DFT results

compound & space group & case & theory & remark & result & observed \\
\hline
hexagonal LaCl$_{3}$ & No. 176 & -1.6% biaxial strain in the (0001) plane & GGA-PBEsol & - & E$_{strained}$ − E$_{unstrained}$ 2.211 meV per atom; mean in-plane stress (negative in compression) -0.762 GPa & - \\
platinum palladium silicide (PtPdSi$_{2}$) & No. 11 & -1.5% uniaxial strain along [100] & WC & - & electronic DOS in a window of about ±0.2 eV centered on the Fermi energy 0.235 states/eV per atom & - \\
Fe2CoNi & Amm2 & - & r²SCAN & doubtful: it relaxed to a cell whose proportions differ from the given one's by over 8% & volume 11 Å³/atom & - \\
gallium arsenide (GaAs) & - & +1% uniaxial strain along [111] & MACE-MPA-0 (machine-learned potential) & - & volume 24 Å³/atom & unstrained GaAs (F-43m): volume = 22.59 Å³/atom (diffraction) \\
BN & No. 187 & - & LDA & - & volume 9 Å³/atom & BN (F-43m): volume = 5.91 Å³/atom (diffraction) \\
Sn$_{3}$SiGe$_{5}$C$_{9}$ & No. 157 & +1% biaxial strain in the (0001) plane & GLLB-SC & - & directional harmonic mean hole mass ⟨1/m$_{h}$*⟩⁻¹ 0.374 m0 & - \\
cadmium dolomite (MgCdC$_{2}$O$_{6}$) & - & -0.5% biaxial strain in the (0001) plane & PET-MAD-S 1.6 (machine-learned potential) & - & volume 10 Å³/atom & unstrained MgCdC2O6 (R-3): volume = 10.30 Å³/atom (diffraction) \\
chalcopyrite CuTlSe$_{2}$ & - & -1.5% biaxial strain in the (110) plane & HSE & - & theoretical energy gap 0.2 eV & - \\
platinum magnesium cobalt oxide (Pt$_{2}$MgCoO$_{4}$) & No. 10 & - & LDA & doubtful: the average over energy may be far from the value at the Fermi level itself, and can even change the other way & electronic DOS in a window of about ±0.2 eV centered on the Fermi energy 0.614 states/eV per atom & - \\
chalcopyrite CuInSe$_{2}$ & - & +0.75% biaxial strain in the (001) plane & GGA-PBEsol & - & relative change in the (001) interplanar spacing -1.015 % & - \\
ordered Sr0.5Ca0.5CO3 & Pmc2_1 & (001)-plane biaxial strain: +0.75% & r²SCAN & - & longest Sr bond length in the first coordination shell 2.809 Å; relative change in the (001) interplanar spacing -0.854 % & - \\
HfPtSe$_{2}$Te$_{2}$ & No. 6 & -4.5% biaxial strain in the (100) plane & LDA & - & electronic DOS in a window of about ±0.2 eV centered on the Fermi energy 0.340 states/eV per atom & - \\
FeScO$_{2}$Cl$_{2}$ & - & ultrathin sheet & GGA-PBEsol & not the ground state & average nearest-neighbor distance 2.160 Å; thickness d from the bottommost to the topmost atom 5.322 Å; a 3.353 Å; unit-cell edge length b 3.899 Å; average of the 4 shortest interatomic distances from the Sc site 2.080 Å & - \\
Mn$_{2}$OS & No. 11 & - & GGA-PBEsol & without LO-TO splitting & maximum zone-center phonon frequency (no LO-TO splitting) 408 cm^-1 & - \\
indium copper oxide (InCuO) & No. 67 & - & GGA-PBE & - & electronic DOS in a window of about ±0.4 eV centered on the Fermi energy 0.162 states/eV per atom & - \\
Na2SeO4 & Fddd & +1.6% uniaxial strain along [001] & HSE & - & theoretical energy gap 5.2 eV & - \\
tantalum vanadium oxide (TaVO$_{5}$) & No. 1 & on the lattice of TaNbO5 & GGA-PBE & doubtful & directional harmonic mean hole mass ⟨1/m$_{h}$*⟩⁻¹ 2.323 m0 & - \\
thallium aluminum chloride (TlAlCl$_{4}$) & No. 140 & - & LDA & doubtful: it includes the strain energy of another functional's geometry & enthalpy of formation -1.4 eV/atom & - \\
rubidium gold selenide (RbAu$_{3}$Se$_{2}$) & No. 164 & - & r²SCAN & - & theoretical energy gap 1.8 eV & - \\
GeSi$_{5}$N$_{8}$ & No. 6 & +1% biaxial strain in the (001) plane & HSE06@PBE & - & theoretical energy gap 5.4 eV & - \\
SiGe & No. 160 & +0.8% biaxial strain in the (0001) plane & GGA-PBEsol & - & relative change in the (0001) interplanar spacing -0.336 % & - \\
HfZrSiN$_{3}$ & No. 156 & - & GGA-PBE & - & volume 11 Å³/atom & - \\
GaNO$_{4}$ & No. 152 & - & MACE-MPA-0 (machine-learned potential) & - & C44 42.90 GPa; Hill-averaged Poisson ratio 0.284; longitudinal wave velocity of the polycrystalline aggregate 5.606 km/s; transverse sound velocity v$_{t}$ of the polycrystalline aggregate 3.079 km/s; Θ$_{D}$ (elastic) 462.0 K & - \\
trigonal Te & P3121 & -1.5% biaxial strain in the (10-10) plane, other dimensions held & LDA & - & E$_{strained}$ − E$_{unstrained}$ 5.271 meV per atom; mean in-plane stress (negative in compression) -1.854 GPa & - \\
magnesium cadmium zinc oxide (Mg$_{2}$CdZnO$_{4}$) & No. 156 & at 3 GPa & GW (G0W0 from PBEsol) & - & theoretical energy gap 2.2 eV & - \\
BAs & - & sheet & GGA-PBE & - & ionization energy 5.0 eV & - \\
Si$_{2}$N$_{2}$O & No. 36 & -3% biaxial strain in the (001) plane, other dimensions held & LDA & - & E$_{strained}$ − E$_{unstrained}$ 19.67 meV per atom; mean in-plane stress (negative in compression) -8.511 GPa & - \\
gallium aluminum nitride (Ga$_{4}$AlN$_{5}$) & No. 12 & - & MACE-MPA-0 (machine-learned potential) & - & enthalpy of formation -0.3 eV/atom & - \\
La4Se3S2O2 & Amm2 & - & AM05 & doubtful & directional harmonic mean hole mass ⟨1/m$_{h}$*⟩⁻¹ 1.220 m0 & - \\
molybdenum carbide (Mo$_{3}$C$_{2}$) & No. 62 & - & GGA-PBE & - & volumetric mass density 9.157 g/cm3; average nearest-neighbor distance 2.173 Å; a 6.053 Å; unit-cell edge length b 2.961 Å; c lattice constant 12.62 Å; mean distance between the Mo site and its first-shell neighbors 2.211 Å & - \\
Si$_{3}$C$_{2}$Ge & No. 156 & - & LDA & - & electronic DOS in a window of about ±0.2 eV centered on the Fermi energy 0.174 states/eV per atom & - \\
hafnium titanium oxide (HfTiO$_{4}$) & No. 4 & - & GGA-PBEsol & - & volume 10 Å³/atom & - \\